First-principles data

HSE06 predicts that ordered CsCuTe0.75Se0.25 in Cm, monoclinic has an E_f of -0.79 eV/atom.
SOGGA gives HgSrSi in P63/mmc, hexagonal (+2.4% uniaxial strain along [0001], other dimensions held) a lowest optical-branch frequency at the BZ center (negative for an imaginary mode) of 48.86 cm^-1.
r²SCAN+SOC predicts that AgZnZrHf in P4mm, tetragonal has a mean atomic volume of 19.1 A^3/atom.
vdW-DF-C09 gives Ni2W in Immm, orthorhombic a mean atomic volume of 12.1 A^3/atom.
DD-r²SCANH gives Sr2CAs2ClBr in Cm, monoclinic a theoretical minimum direct energy gap of 2.600 eV.
PBEsol predicts that InCoPdSc in F-43m, cubic (remark: without LO-TO splitting) has a highest phonon wavenumber at q = 0 (without LO–TO splitting) of 234 cm^-1.
PBEsol gives Al2In4PAs5 in P3m1, trigonal a lowest optical-branch frequency at the BZ center (negative for an imaginary mode) of 29.76 cm^-1.
HSE06 predicts that Re3Nb2 in C2/m, monoclinic has a theoretical energy band gap of 0.00 eV.
vdW-DF3-opt1 gives wurtzite indium nitride (+4.5% shear strain between [1-100] and [0001]) a strain energy Es of 4.552 meV atom⁻¹ and a shearing stress of 2.093 GPa.
PBEsol predicts that Ga2Ti3Zr3P in P-62m, hexagonal has an electronic density of states near the Fermi level (within about 0.2 eV) of 0.766 states/eV per atom, a Hill-averaged shear modulus GH of 83.11 GPa, an isotropic Young's modulus in the Voigt–Reuss–Hill (VRH) scheme of 207.5 GPa, a C11 of 246.5 GPa, a C12 of 72.32 GPa and a C13 of 97.23 GPa.
PET-MAD-S 1.6 (machine-learned potential) predicts that PbMg4Te3Se2 in C2/m has a lowest optical-branch frequency at the BZ center (negative for an imaginary mode) of 54.01 cm^-1.
r²SCAN+D3(BJ)-ATM gives CdBeSeTe in Pmm2, orthorhombic a static εr of 10.0.
BEEF-vdW gives CaCo2SiSn in I4mm, tetragonal a mean atomic volume of 17.7 A^3/atom.
r2SCAN predicts that LiAgNaSb in P63mc, hexagonal (+0.5% biaxial strain in the (0001) plane) has a strain energy Es of 0.302 meV atom⁻¹ and an avg. in-plane stress (+ = tension) of 0.436 GPa.
Experimentally, AlAsO4 (P3121) has a volume of 13.68 Å³/atom (diffraction). r2SCAN predicts that α-aluminum arsenate has a mean atomic volume of 13.7 A^3/atom.
HSE06 predicts that ScPt2Ag in P4/mmm (remark: doubtful: the cell is unstable against strain in DFT) has a C11 of 164.2 GPa, a C12 of 170.0 GPa, a C13 of 116.5 GPa, a C33 of 234.1 GPa and a C44 of 73.81 GPa.